When FeAl3N4 (P63mc) is calculated with r2SCAN, Reuss's bound at 300 K, the Reuss bulk modulus at 300 K by r2SCAN is 196.9 GPa.

We ran HSEsol on zincblende magnesium sulphide and found that its magnetic moment is 0.00 μB per atom.

When the (210) face of PtHg (P4/mmm) is calculated with GGA-PBEsol, the work function is 4.75 eV.

Experimentally, Mg2TiO4 (alloy, Fd-3m) has a highest zone-centre phonon of 728 cm⁻¹ (Raman spectroscopy). We ran r2SCAN+U on normal spinel magnesium orthotitanate and found that its highest vibration at Γ, without the longitudinal shift is 780 cm⁻¹, its share of the strongest infrared line in the strength of all is 50 %, its strength of the strongest infrared line is 2895 km/mol per formula unit and its strength per volume of all the infrared lines is 77.81 km/mol per Å³.

We ran r²SCAN on BaPb14Ti16SnO48 (P4mm) and found that its formation energy is -2.59 eV per atom.

When BeIr2Se4 (Fd-3m) is calculated with r²SCAN, the magnetic moment is 0.00 μB per atom.

Experiment gives ZrSiO4 (I41/amd) a formation enthalpy of -2033.4 kJ/mol (zircon). When zircon-type ZrSiO4 is calculated with GGA-PBEsol, the formation energy is -3.22 eV per atom.

We ran r2SCAN+rVV10 on Pd2HfS6 (R-3m) and found that its bulk modulus is 42 GPa.

We ran GGA-PBEsol on CsCl-type CaPd (Pm-3m) and found that its resistivity at 300 K of a square wire 8 nm wide is 18.9 μΩ cm.

When Bi2Po3 (R-3m) is calculated with r2SCAN+rVV10, the shear modulus is 19 GPa and the Young's modulus is 49 GPa.

We ran Meep, on r2SCAN with the gap of HSE06 on Ti2GeO6 (P42/mnm) and found that its efficiency of a flat lens's zone at 532 nm is 51 %.

We ran HSE on InGaS2 (Pnma) and found that its calculated band gap is 2.53 eV.